DFT results

orthorhombic WScN$_3$ (Pmc2$_1$)
functional: DFT-r2SCAN
cell volume per atom: 12.0 Å³/atom

tetragonal AlMg$_5$Ag$_4$ (P4/mmm)
functional: MACE-MPA-0 (machine-learned potential)
cell volume per atom: 18.7 Å³/atom

α-CF4 (C2/c), at 0.5 GPa
functional: rev-vdW-DF2
cell volume per atom: 11.9 Å³/atom
expt.: CF4 (C2/c) at ambient pressure: volume 13.28 Å³/atom (diffraction)

rhombohedral Cu$_3$Sr (R$\bar{3}$m)
functional: DFT-HSE06
cell volume per atom: 20.6 Å³/atom

orthorhombic InAl$_2$PtSr$_3$Si$_2$ (Amm2)
functional: DFT-PBEsol
cell volume per atom: 22.5 Å³/atom

RuNiCoGa (F-43m)
functional: r²SCAN-L
cell volume per atom: 12.3 Å³/atom

orthorhombic CuMg$_4$O$_5$ (Immm)
functional: DFT-PBEsol
cell volume per atom: 9.3 Å³/atom

orthorhombic Zn$_2$PdCu$_3$Ca (Fmm2), +1.6% biaxial strain in the (001) plane
functional: DFT-PBEsol
cell volume per atom: 15.1 Å³/atom

monoclinic WYN$_3$ (C2/c), at 2.5 GPa
functional: DFT-r2SCAN
cell volume per atom: 14.5 Å³/atom

Y2RePt3Si4 (P-4m2), +4.5% biaxial strain in the (001) plane
functional: DFT-PBEsol
cell volume per atom: 17.6 Å³/atom

Np2Ni2In (P4/mbm)
functional: DFT-PBEsol
remark: not the ground state
cell volume per atom: 18.4 Å³/atom

monoclinic Sc$_4$GeSe$_3$ (P2/c), -2% biaxial strain in the (001) plane
functional: DFT-r2SCAN
cell volume per atom: 20.2 Å³/atom

monoclinic Mo$_3$HfN$_4$ (C2/m)
functional: vdW-DF-cx
cell volume per atom: 10.4 Å³/atom

rhombohedral FeNaAs$_2$O$_6$ (R3)
functional: DFT-PBEsol
remark: not the ground state
cell volume per atom: 12.3 Å³/atom

trigonal CdMgS$_2$ (P3m1), -1% biaxial strain in the (10-10) plane
functional: DFT (LDA)
cell volume per atom: 22.7 Å³/atom

Y3MoO6 (R-3), +1% biaxial strain in the (10-10) plane
functional: DFT-r2SCAN
remark: doubtful: a missing or small moment may come from starting with too little spin, or none
cell volume per atom: 13.2 Å³/atom